| Compound | Space group | Case | observed | Functional | Remark | Result |
|---|---|---|---|---|---|---|
| V₆O₁₃ | C2/m | - | volume = 11.49 Å³/atom (diffraction) | HSEsol | - | average volume per atom 11.1 Å³ per atom |
| AuTeI | P2₁/c | - | a = 7.313, b = 7.624, c = 7.255 Å (crystal structure determination, on the paper's own axes) | BEEF-vdW | - | a-axis length 8.031 Å; unit-cell parameter b 7.893 Å; lattice parameter c 7.457 Å; beta 107.58 degrees |
| oldhamite (CaS) | - | - | band gap = 4.5 eV | r2SCAN+D3 | - | calculated VBM–CBM gap 2.76 eV |
| skutterudite LaRu₄Sb₁₂ | - | - | - | r2SCAN | - | elastic modulus C33 208 GPa; elastic modulus C44 45.4 GPa; elastic modulus C66 45.4 GPa |
| monoclinic Li₂CO₃ | - | - | volume = 9.73 Å³/atom (diffraction) | PET-OMATPES (a learned potential that was trained on r2SCAN), at its own relaxed structure and not DFT's | - | average volume per atom 9.6 Å³ per atom |
| KClO₄ | Pnma | - | formation enthalpy = -432.75 kJ/mol (298 K) | r2SCAN+rVV10 | - | formation enthalpy -0.80 eV atom⁻¹ |
| PrScO3 | Pnma | - | volume = 13.01 Å³/atom (298 K, diffraction) | r2SCAN+D3 | - | average volume per atom 13.0 Å³ per atom |
| Heusler Co₂MnGe | - | - | formation enthalpy = -127 kJ/mol (give or take 0.031, at 298 K, by direct synthesis calorimetry) | rVV10 | - | formation enthalpy -0.19 eV atom⁻¹ |
| IrSb₃ | Im3̄ | - | longitudinal speed of sound = 4675 m/s, or 4.675 km/s (skutterudite, 298 K, ultrasonic), transverse speed of sound = 2717 m/s (skutterudite, 298 K, ultrasonic), Debye temperature = 303 K (skutterudite) | revPBE | - | longitudinal acoustic velocity (v_L) 4.40 km/s; transverse elastic wave velocity 2.57 km/s; Debye temperature (Θ_D) 285 K |
| K₂Ca(CO₃)₂ | R3̄m | - | a = 5.38, c = 18.12 Å (diffraction) | HSE06 | - | a-axis length 5.382 Å; lattice parameter c 18.462 Å |
| titanite-type CaSi2O5 | C2/c | - | - | r2SCAN | - | calculated VBM–CBM gap 5.84 eV |
| B1 HoN | - | r2SCAN-optimized structure | HoN (Fm-3m): smallest direct gap = 1.48 eV (film, optical spectroscopy) | G₀W₀@HSE06 | 4f levels left out | calculated VBM–CBM gap 1.22 eV |